Simulation summary

formula & symmetry & case & theory & result & lab value \\
\hline
Ba2TlPCl2 & P-6m2 & (11-20) surface, 6.7 Å film & PBE0@PBE & calculated smallest direct gap 1.508 eV & - \\
ordered Mg$_{0.4}$Cd$_{0.6}$Se$_{0.4}$Te$_{0.6}$ (100) & I-4m2, #119 & 8.9 Å thin film & DFT (r2SCAN) & calculated smallest direct gap 2.033 eV & - \\
RbLi2F3 & I4/mmm, no. 139 & - & r2SCAN+D3(BJ)-ATM & calculated smallest direct gap 8.521 eV & - \\
ordered In$_{0.2}$Ga$_{0.8}$As$_{0.2}$Sb$_{0.8}$ (11-20) & R3m, #160 & 8.6 Å thin film & hybrid DFT (HSE06) & calculated smallest direct gap 1.410 eV & - \\
magnesium telluride & R-3m, #166 & 2D sheet, 1 monolayer & evGW0@r2SCAN & calculated smallest direct gap 5.592 eV & bulk MgTe (F-43m): band gap 3.6 eV \\
Rb$_2$Ni$_3$S$_4$ & Fmmm, #69 & - & HISS & calculated smallest direct gap 3.177 eV & - \\
copper(I) iodide & P-3m1, #164 & - & HSE06+D3 & calculated smallest direct gap 2.940 eV; hole mass (harmonic mean over directions) 0.651 m_e & CuI (F-43m): band gap 3.1 eV (approximate value), hole mass 1.4 m_e (from emission band temperature shift, exciton-electron collision emission) \\
WMoS3Se & Pmc21 & sheet, 2 layers & HISS+SOC & calculated smallest direct gap 1.699 eV & - \\
ZrSnS$_4$ (100) & P2$_1$, #4 & 18.7 Å thin film & hybrid DFT (HSE06) & calculated smallest direct gap 1.437 eV & - \\
CuAsO$_2$ & P-1, #2 & 2D sheet, 1 monolayer & rVV10 & calculated smallest direct gap 1.976 eV & - \\
ScTeI & Pmmn, #59 & 2D sheet, 3L & r2SCAN+D3(BJ) & calculated smallest direct gap 1.034 eV & - \\
ordered SnS$_{0.5}$Te$_{0.5}$ & Pmc2$_1$, #26 & - & hybrid DFT (HSE06) & calculated smallest direct gap 0.989 eV & - \\
AgHg$_2$AlSe$_4$ (100) & I-42m, #121 & 6.0 Å thin film & hybrid DFT (HSE06) & calculated smallest direct gap 2.783 eV & - \\
MoSeTe & Pnnm, #58 & - & HSEsol & calculated smallest direct gap 1.349 eV & - \\
okayamalite (Ca$_2$B$_2$SiO$_7$) & - & - & GW (G₀W₀@r2SCAN) & calculated smallest direct gap 8.687 eV & - \\
KLiZnO2 & C2/m & (100) surface, 9.3 Å film & DFT (r2SCAN) & calculated smallest direct gap 2.056 eV & - \\